DFT results

trigonal ordered HgS0.5Se0.5 (space group P3m1, #156) | rSCAN (remark: doubtful: it includes the strain energy of another functional's geometry) | ΔEf -0.27 eV per atom
cubic CuInCr4S8 (space group F-43m, #216) | DFT (PBEsol) (remark: doubtful: it includes the strain energy of another functional's geometry) | ΔEf -0.66 eV per atom
tetragonal Cu2InGaTe4 (space group I-4, #82) | mBJ | calculated energy gap 0.98 eV [experiment: Cu2InGaTe4 (alloy, I-42d): band gap 1.27 eV (film, optical absorption)]
TaNbO5 (space group Pmn21), -0.75% biaxial strain in the (010) plane | DFT (PBEsol) | volume per atom 13.7 Å³/atom
orthorhombic CdIn2S4 (cadmium thioindate) (space group Aem2, #39) | TPSS (remark: doubtful: it includes the strain energy of another functional's geometry) | ΔEf -0.56 eV per atom
orthorhombic Ti2TaMoSi4 (space group Pmm2, #25) | r2SCAN meta-GGA | calculated energy gap 0.00 eV
zinc-blende ZnS | PBE+D3(BJ) | volume per atom 19.4 Å³/atom [experiment: volume 19.78 Å³/atom (diffraction)]
chalcopyrite zinc tin antimonide, pressure: 2 GPa | MACE-MPA-0 (machine-learned potential) (remark: without LO-TO splitting) | highest-frequency Γ mode without LO–TO splitting 205 cm⁻¹
orthorhombic SmFe2BSi (space group Cmcm, #63) | DFT (PBE) | volume per atom 14.2 Å³/atom
rhombohedral CuSnO3 (copper(II) stannate) (space group R-3, #148) | SevenNet-0 (machine-learned potential) | volume per atom 11.7 Å³/atom
cubic cesium tin triiodide (space group Pm-3m, #221), -0.8% biaxial strain parallel to (111) | PET-MAD-S 1.6 (machine-learned potential) | volume per atom 47.8 Å³/atom [experiment: unstrained CsSnI3 (Pnma): volume 43.59 Å³/atom (300 K, diffraction)]
Sr2ZnMoO6 (space group Fm-3m), at 7.5 GPa | DFT (PBE) (remark: without LO-TO splitting) | highest-frequency Γ mode without LO–TO splitting 847 cm⁻¹
rhombohedral CdHgSTe (space group R3m, #160) | DFT (PBE) | ΔEf -0.28 eV per atom
orthorhombic Fe2Ir3PdNi2 (space group Pmm2, #25) | DFT (PBE) (remark: not the ground state) | spin polarization around the Fermi energy -6.54 % | maximum local spin moment 2.950 μ_B
Ca4As2Se (space group P-6m2) | MACE-MPA-0 (machine-learned potential) | stiffness matrix element C44 11.36 GPa | Poisson's ratio (Hill) 0.346 | polycrystalline longitudinal sound velocity 4.566 km s⁻¹ | transverse acoustic velocity vT in polycrystalline form 2.216 km s⁻¹ | θD^el 223.4 K
tetragonal GeSi2C3 (space group I-4m2, #119) | PET-OMat-S (machine-learned potential) | G_Hill 165.9 GPa | isotropic Young's modulus in the Voigt–Reuss–Hill (VRH) scheme 386.4 GPa | stiffness matrix element C11 445.3 GPa | stiffness matrix element C12 19.05 GPa | stiffness matrix element C13 113.0 GPa | stiffness matrix element C33 346.4 GPa